Calculated properties

Task: estimate the DFT-LDA result for PdMoTe4 (space group P-3m1).
Answer: volume 24 Å³/atom

Task: estimate the MACE-MPA-0 (machine-learned potential) result for AgCuSn8 (space group C222).
Answer: volume 26 Å³/atom

Q: What does PET-OMat-S (machine-learned potential) give for TiSiC2 (space group P3m1, No. 156)?
A: The lowest optical phonon at the zone centre (negative if imaginary) is 103.4 cm⁻¹.

Task: estimate the PET-OMat-S (machine-learned potential) result for AlHf (space group P-6m2, No. 187) (cell parameters taken from TiAl).
Answer: lowest optical phonon at the zone centre (negative if imaginary) 211.1 cm⁻¹

Task: estimate the GGA-PBE result for NbP (space group I41md) (remark: without LO-TO splitting).
Answer: highest zone-center phonon frequency 381 cm-1
Experimentally, it has a highest zone-centre phonon of 389.2 cm⁻¹ (non-centrosymmetric body-centred tetragonal (NbAs type), single crystal, 300 K, polarized micro-Raman).

Q: What does EAM (force field) give for D022 TaPd3?
A: The volume is 16 Å³/atom.
In the lab, TaPd3 (I4/mmm) shows a volume of 15.01 Å³/atom (diffraction).

Task: estimate the PBE+U result for CuMnAsO4 (space group Pnma).
Answer: net magnetic moment 0.0 μB/atom

Task: estimate the GGA-PBEsol result for SiO2 (space group P3_221, No. 154) (under an applied pressure of 9 GPa).
Answer: enthalpy relative to the P3121 structure 0.000 meV/atom

Task: estimate the GGA-PBEsol result for MnTe (space group Cmcm, No. 63) (-1% uniaxial deformation along [010]).
Answer: energy relative to the unstrained cell 0.605 meV/atom

Q: What does GFN1-xTB (tight binding) give for Ga5AlN6 (space group P3m1) (-3.6% biaxial strain in the (10-10) plane)?
A: The energy relative to the unstrained cell is 21.70 meV/atom and the mean in-plane stress, positive in tension is -7.767 GPa.

Q: What does GGA-PBE give for Ni3Pt2Fe4Mn (space group Pm, No. 6) (-1% uniaxial deformation along [010])?
A: The density of states within about 0.2 eV of the Fermi level is 0.717 states/eV per atom, the spin polarisation near the Fermi level is -40.05 %, the largest spin moment on one atom is 3.316 μB, the energy relative to the unstrained cell is 0.958 meV/atom and the uniaxial stress, positive in tension is -2.315 GPa.

Q: What does GGA-PBEsol give for Co4GeSi3 (space group R3, No. 146)?
A: The lowest optical phonon at the zone centre (negative if imaginary) is 183.5 cm⁻¹.

Task: estimate the r²SCAN+rVV10 result for Ge2SbInTe5 (space group P3m1) (+2.4% biaxial strain in the (0001) plane).
Answer: density of states within about 0.4 eV of the Fermi level 0.222 states/eV per atom, energy relative to the unstrained cell 7.122 meV/atom and mean in-plane stress, positive in tension 1.658 GPa

Task: estimate the WC result for TiO2-II (space group Pbcn, No. 60).
Answer: hole mass (harmonic mean over directions) 1.477 m_e
In experiments on TiO2 (anatase, I41/amd), the hole mass is 0.8 m_e.

Q: What does GGA-PBE give for Hg2CdMgTe4 (space group Pmm2, No. 25) (-1.5% uniaxial deformation along [001])?
A: The volume is 36 Å³/atom.

Task: estimate the GGA-PBEsol result for MoAg (space group Cmmm) (-3% uniaxial strain along [100]).
Answer: volume 16 Å³/atom

Q: What does PET-OMat-S (machine-learned potential) give for Zn7Mo (space group Fm-3m, No. 225)?
A: The volume is 15 Å³/atom.

Task: estimate the GGA-PBE result for GeSi9C2 (space group P3m1, No. 156) ((0001) plane strained biaxially by +0.75%).
Answer: strain normal to the (0001) plane -0.288 %

Task: estimate the GGA-PBE result for Ag (space group Fm-3m).
Answer: mean Fermi velocity 13.87 10⁵ m/s, shear modulus (Hill average) 27.53 GPa, Young's modulus (Hill average) 75.08 GPa, elastic constant C11 111.4 GPa, elastic constant C12 81.80 GPa and elastic constant C44 41.65 GPa
Experimentally, Ag (Fm-3m) has a shear modulus of 30.3 GPa (fcc), a Young's modulus of 82.7 GPa (isotropic), a C11 of 122 GPa (cubic, single crystal, 298 K, adiabatic), a C12 of 89.7 GPa (fcc, single crystal, 298 K) and a C44 of 46.1 GPa (fcc, 298 K).

Task: estimate the HSE06@PBE result for SnGe3Se3Te (space group Pm).
Answer: theoretical band gap 0.7 eV

Q: What does AM05 give for a sheet of GaGe2SbS5 (remark: doubtful)?
A: The electron affinity is 4.5 eV.

Q: What does GFN1-xTB (tight binding) give for SnGeSi4 (space group P3m1, No. 156) (+1.5% uniaxial deformation along [1-100])?
A: The energy relative to the unstrained cell is 1.401 meV/atom and the uniaxial stress, positive in tension is 1.299 GPa.

Task: estimate the GGA-PBEsol result for Sn2Si3Ge5 (space group I-4m2, No. 119) (+3% biaxial strain in (100), no Poisson relaxation).
Answer: mean distance to the nearest neighbour 2.522 Å, shortest distance from Sn to its first shell of neighbours 2.636 Å and longest distance from Sn to its first shell of neighbours 2.656 Å

Task: estimate the PBE+U result for Ca4MnFe8O17 (space group C2).
Answer: largest spin moment on one atom 4.540 μB